Calculated properties

PBE+U run on Mn₂Ba₂OSe₂F₂ in #139, FM ordering finished: net magnetization = 1.11 μ_B/atom
DFT-LDA run on CuAsPCl in #156 finished: bulk modulus B_0 = 52 GPa
DFT (PBE) run on Al₄AgNi₂Ru in #166, +2.4% equibiaxial strain in (0001) finished: average volume per atom = 14.0 Å^3/atom
DFT-LDA run on MoWTe₄ in #187 finished: computed electronic band gap = 0.73 eV
PET-MAD-S 1.6 (machine-learned potential) run on SnGeTe2 in R3m, +1% biaxial strain in the (0001) plane finished: E_strain = 1.008 meV per atom, average in-plane stress (tensile positive) = 0.525 GPa
vdW-DF-cx run on SnSSe in #8 finished: computed lowest direct bandgap = 0.789 eV
DFT-LDA run on Cd₄PbS₅ in #12 finished: electron effective mass = 0.27 m0
DFT (PBEsol) run on AlInO₃, 2D sheet, lattice fixed to that of GaAlO₃ finished: average nearest-neighbor distance ⟨d_NN⟩ = 1.946 Å, thickness t measured between outermost atomic centres = 4.977 Å, average nearest-neighbor distance at the 4-coordinate In site = 2.025 Å
PET-MAD-S 1.6 (machine-learned potential) run on NiIrGeSi in #6 finished: average volume per atom = 13.8 Å^3/atom
DFT (PBE) run on cubic SnK₂Br₆ in #225, lattice fixed to that of K₂SeBr₆ finished: computed lowest direct bandgap = 1.116 eV
rigid-ion Morse (force field) run on SnGeSi₂O₈ in #35 (remark: without LO-TO splitting) finished: highest-frequency Γ mode without LO–TO splitting = 985 cm-1
DFT-LDA run on MoNbN2 in I41/amd finished: DOS within ~0.2 eV of E_F = 0.595 states/eV per atom
DFT (PBEsol) run on Al₆Ni₅Pd in #12, +1.5% equibiaxial strain in (010) finished: DOS within ~0.4 eV of E_F = 0.412 states/eV per atom, E_strain = 2.694 meV per atom, average in-plane stress (tensile positive) = 2.813 GPa
r2SCAN meta-GGA run on perovskite MnRbF₃, +2.4% equibiaxial strain in (001) finished: largest local spin magnetic moment μ_spin = 4.585 μ_B, average in-plane stress (tensile positive) = 2.919 GPa
r2SCAN meta-GGA run on Mn₃V₃Li₄O₁₂ in #22 finished: net magnetization = 0.73 μ_B/atom
DFT (PBEsol) run on Cd₃PbS₂Se₂ in #8 finished: shortest Se–neighbor distance in the first coordination shell = 2.615 Å, largest Se–ligand distance in the first coordination shell = 2.913 Å
PET-OMAD-S (machine-learned potential) run on TiNa₄P₂O₉ in #67, uniaxial [001] strain of +2% (remark: without LO-TO splitting) finished: highest-frequency Γ mode without LO–TO splitting = 1139 cm-1
DFT (PBE) run on tetragonal BaTiO3 in P4mm, -3.6% biaxial strain in the (001) plane, other dimensions held finished: wavenumber of the lowest-lying optical phonon at the Brillouin zone centre (negative if imaginary) = 178.3 cm-1, average electronic part of the relative permittivity = 5.856, polarization-averaged long-wavelength refractive index = 2.420, optical anisotropy Δn (n_e − n_o) = -0.212; vs observed: unstrained BaTiO3 (P4mm): size of the birefringence 0.064 (single crystal, at 600 nm); unstrained BaTiO3 (perovskite, P4mm): refractive index 2.4; unstrained BaTiO3 (tetragonal perovskite, P4mm): electronic permittivity 5.3 (single crystal, ellipsometry)
PET-OMat-S (machine-learned potential) run on Nb₄GeC₃ in #215 finished: average volume per atom = 16.6 Å^3/atom
SevenNet-l3i5 (machine-learned potential) run on NbTaCSi in R3m (remark: without LO-TO splitting) finished: highest-frequency Γ mode without LO–TO splitting = 549 cm-1
DFT (PBEsol) run on MnKS₂ in #15, uniaxial [100] strain of -0.8% finished: net magnetization = 0.50 μ_B/atom
DFT (PBE) run on gamma-TiH in #131, P = 5 GPa finished: average volume per atom = 9.6 Å^3/atom
DFT (PBEsol) run on PbSnNa₂I₆ in #123, P = 1.5 GPa finished: lattice parameter a = 8.494 Å, c-axis length = 6.032 Å, volumetric mass density = 4.324 g/cm3, average nearest-neighbor distance ⟨d_NN⟩ = 3.240 Å, shortest Sn–neighbor distance in the first coordination shell = 2.972 Å, largest Sn–ligand distance in the first coordination shell = 3.016 Å
PET-MAD-S 1.6 (machine-learned potential) run on skutterudite CoP₃, +0.75% equibiaxial strain in (111) finished: average volume per atom = 14.5 Å^3/atom; vs observed: unstrained CoP3 (Im-3): volume 14.33 Å³/atom (diffraction)